Calculated properties

According to PET-MAD-S 1.6 (machine-learned potential), Ga2CO (P3m1) (at 5 GPa) has a volume of 11.9 Å³ per atom.
According to PBE, cristobalite-type BAsO4 (I-4) (+2% uniaxial deformation along [110]) has a volume of 12.2 Å³ per atom. Experiment gives unstrained BAsO4 (I-4) a volume of 11.26 Å³/atom (diffraction).
According to PBE, trigonal TiCrAlC (P-3m1) (ordered P3m1 structure with 17% unlike-atom pairs) has a calculated band gap of 0.00 eV.
According to PET-OMat-S (machine-learned potential), tetragonal CeCo2Ge2 (I4/mmm) has a volume of 16.5 Å³ per atom.
At the r2SCAN+D3(BJ) level, orthorhombic AlB3N4 (Imm2) (remark: doubtful) shows a hole mass (harmonic mean over directions) of 1.133 m_e.
At the PBE level, orthorhombic LiNbSO (Pmm2) (-1.6% uniaxial deformation along [100]) shows a lattice constant a of 3.161 Å, a lattice constant b of 3.722 Å, a lattice constant c of 5.179 Å, a density of 4.030 g/cm³, a mean distance to the nearest neighbour of 2.076 Å and a shortest distance from S to its first shell of neighbours of 2.389 Å.
At the PBE+D4 level, tetragonal Sb2OSe2 (P4/nmm) (-1% uniaxial deformation along [100]) shows a volume of 22.1 Å³ per atom.
At the HSE03 level, a sheet of BiSc3SeTe5 shows a calculated band gap of 1.20 eV.
According to PBE, rock-salt TiN has a volume of 9.6 Å³ per atom. Experimentally, TiN (Fm-3m) has a volume of 9.51 Å³/atom (diffraction).
At the WC level, orthorhombic NaNiF3 (Cmcm) shows a magnetic moment of 0.40 μB per atom. In experiments on NaNiF3 (phase not stated), the saturation moment per atom is 0.0118 μB (in a saturating field, 77 K, weak ferromagnetic moment of canted antiferromagnet).
At the rev-vdW-DF2 level, rock-salt ZrN (Fm-3m) shows a density of states within about 0.2 eV of the Fermi level of 0.332 states/eV per atom, a mean Fermi velocity of 10.27 10⁵ m/s, a shear modulus (Hill average) of 155.6 GPa, a Young's modulus (Hill average) of 388.5 GPa, an elastic constant C11 of 560.1 GPa and an elastic constant C12 of 106.3 GPa. When ZrN (Fm-3m) is measured, the shear modulus is 160 GPa, the Young's modulus is 500 GPa (cubic), the C11 is 471 GPa (rock salt) and the C12 is 88 GPa (295 K, neutron scattering).
At the revPBE level, C3Si5 (P3m1) (remark: doubtful: it includes the strain energy of another functional's geometry) shows a formation energy of 0.56 eV per atom.
According to PW91, cubic In3GaP4 (P-43m) has an electron effective mass of 0.07 electron masses.
At the AM05 level, cubic ThIr2 (Fd-3m) shows a density of states within about 0.2 eV of the Fermi level of 0.955 states/eV per atom.
At the PBEsol level, orthorhombic K3LiZn2S4 (Imm2) (under 5 GPa) (remark: doubtful) shows a hole mass (harmonic mean over directions) of 0.964 m_e.
At the r²SCAN level, hexagonal TaGe (P63/mmc) shows a density of states within about 0.2 eV of the Fermi level of 0.794 states/eV per atom and a mean Fermi velocity of 4.338 10⁵ m/s.
According to revPBE, calcite-type ZnCO3 has a volume of 10.1 Å³ per atom. In experiments on it, the volume is 9.39 Å³/atom (diffraction).
According to PBEsol, TiO2 (Pnma) (+4.5% biaxial strain in the (010) plane) has a volume of 17.4 Å³ per atom. Experiment gives unstrained TiO2 (P42/mnm) a volume of 10.39 Å³/atom (diffraction).
According to r2SCAN+D3(BJ), Ta2MoReS8 (Cm) (+2.4% biaxial strain in the (100) plane, other dimensions held) has an energy relative to the unstrained cell of 17.24 meV/atom and a mean in-plane stress, positive in tension of 6.211 GPa.
At the PBEsol level, Ba2TiSnO6 (P4/mmm) (-0.5% biaxial strain in the (001) plane) shows a calculated band gap of 1.83 eV.
At the LDA level, cubic Rb3CsCl3I (Pm-3m) (-1% uniaxial deformation along [110]) shows a hole mass (harmonic mean over directions) of 1.053 m_e, an energy relative to the unstrained cell of 0.158 meV/atom and a uniaxial stress, positive in tension of -0.138 GPa.
According to r²SCAN, GaAlNAs (Pmm2) (+1.5% uniaxial strain along [100]) (remark: doubtful) has a density of states within about 0.2 eV of the Fermi level of 0.065 states/eV per atom.
According to PBE+D3(BJ), fluorite-type SrF2 has a volume of 16.2 Å³ per atom. In experiments on it, the volume is 16.26 Å³/atom (diffraction).
According to LDA, cubic ZrGe (Fm-3m) has a lattice constant a of 5.362 Å, a density of 7.058 g/cm³ and a mean distance to the nearest neighbour of 2.681 Å.
According to CHGNet 0.3.0 (machine-learned potential), tetragonal TiIrO4 (I-4m2) (uniaxial strain ∥ [110]: +2%, transverse dimensions constant) has an energy relative to the unstrained cell of 3.234 meV/atom and a uniaxial stress, positive in tension of 4.198 GPa.
At the PBEsol level, rhombohedral ScAlN2 (R-3m) shows a bulk modulus of 233 GPa.
At the MACE-MPA-0+D3(BJ) (machine-learned potential) level, Bi3SbTe6 (Pm) (+1.5% biaxial strain in the (001) plane) shows a volume of 33.7 Å³ per atom.
According to PBEsol, tetragonal Mg2SnSiN4 (I-4) (under 4 GPa) has a volume of 11.9 Å³ per atom.
At the PET-OMAD-S (machine-learned potential) level, trigonal Sn2CdSe3 (P-3m1) shows a lowest optical phonon at the zone centre (negative if imaginary) of 59.30 cm⁻¹.
At the r²SCAN level, orthorhombic Pb2SbNbO6 (Amm2) (ε_biax = +1.2% in the (001) plane) shows a calculated smallest direct gap of 1.030 eV.
According to GFN1-xTB (tight binding), trigonal NbWMo2Se8 (P3m1) (under 2 GPa) has a volume of 18.3 Å³ per atom.
At the PBE+D3(BJ) level, 1T-ZrS2 (in the unit cell of ZrSe2) shows a mean distance to the nearest neighbour of 2.584 Å and a mean distance from the S site to its 3 nearest neighbours of 2.584 Å.